DFT results

Q: What does HSE03 give for SrCd2Sb2 (P-3m1) (using the SrMg2Sb2 cell parameters) (remark: doubtful: the step to a band edge, which was taken from another method's bands, may not hold here)?
A: The calculated minimum direct band gap is 0.478 eV.

Task: estimate the PBE+D3 result for MgGeN2 (R3m).
Answer: calculated minimum direct band gap 0.148 eV
In experiments on MgGeN2 (Pna21), the band gap is 4.28 eV (film, optical transmittance).

Q: What does GW (G0W0 from PBE) give for monoclinic NaOH (P2_1/m)?
A: The calculated minimum direct band gap is 5.867 eV.

Q: What does PBE0@PBE give for CaZnSi2O6 clinopyroxene?
A: The calculated minimum direct band gap is 7.390 eV.

Q: What does HSE06@PBE give for Ga5AlN6 (Cm)?
A: The calculated minimum direct band gap is 3.573 eV.

Task: estimate the HSE06@PBE result for Si2GeN4 (P2_1/m) (+2% [100] uniaxial strain, lateral dimensions fixed).
Answer: calculated minimum direct band gap 5.336 eV

Q: What does GW (G0W0 from PBEsol) give for cubic ZrO2 (Fm-3m)?
A: The calculated minimum direct band gap is 5.116 eV.
In the lab, ZrO2 (monoclinic, P21/c) shows a smallest direct gap of 5.3 eV (electron energy loss spectroscopy).

Task: estimate the PBE+U result for CdZnS2 (P-4m2).
Answer: calculated minimum direct band gap 1.533 eV

Task: estimate the HSE06@PBE result for Al8P3As5 (Cm) (Cm order with 33% unlike pairs).
Answer: calculated minimum direct band gap 2.121 eV

Task: estimate the PBE+rVV10L result for Zn2NI (P3m1).
Answer: calculated minimum direct band gap 0.150 eV

Q: What does HSE06@PBE give for BaSrHf2O6 (I-42m)?
A: The calculated minimum direct band gap is 5.616 eV.

Q: What does HSE06@PBE give for In2GaAl5N8 (P3m1)?
A: The calculated minimum direct band gap is 2.013 eV.

Q: What does DFT-PBEsol give for BaCdAsF (P4/nmm) (on the lattice of BaCdPF)?
A: The calculated minimum direct band gap is 0.955 eV.

Task: estimate the DFT-r2SCAN result for InGa2Sb3 (Imm2).
Answer: calculated minimum direct band gap 0.152 eV

Task: estimate the DFT-r2SCAN result for ZrTiS4 (P-4m2).
Answer: calculated minimum direct band gap 0.596 eV

Task: estimate the HSE06@PBE result for WMoS4 (P-6m2) (+0.5% uniaxial strain along [0001]).
Answer: calculated minimum direct band gap 2.040 eV
As measured, unstrained WMoS4 (alloy, P63/mmc) has a smallest direct gap of 1.92 eV (80 K, reflectance).